r²SCAN+D3(BJ) run on 1T-PtS₂ finished: lattice constant a = 3.552 Å, lattice parameter c = 5.085 Å [measured: a = 3.544, c = 5.029 Å (CdI2 type)]
r2SCAN run on AsGa₃P₂ in Cc, (0 1 0) facet, 11.7 Å slab finished: electron affinity = 4.08 eV
r²SCAN+rVV10 run on Al₄CuNi₂ in Amm2 finished: DOS within ~0.2 eV of E_F = 0.335 states/eV per atom
PET-OMat-S (machine-learned potential) run on Ni₃Pt₂ in I4/mmm, (1 1 0) facet, 3.8 Å slab finished: surface energy γ = 2.06 J/m²
PBEsol run on GaInPt₄Y₂ in P-3m1 finished: elastic stiffness coefficient c33 = 195.8 GPa, elastic stiffness coefficient c44 = 50.61 GPa, ν_VRH = 0.367
r2SCAN run on P₄Rh₆Yb in P3 finished: lattice constant a = 6.983 Å, lattice parameter c = 3.695 Å [measured: a = 6.971, c = 3.673 Å (single crystal, single-crystal X-ray diffraction)]
LDA run on CdMg₅S₆ in C2/m, (0 1 0) facet, 16.6 Å slab finished: electron affinity = 3.84 eV
r²SCAN+rVV10 run on Hf2TaSi2 in P4/mbm, (100) surface, 16.9 Å film finished: surface energy γ = 3.06 J/m²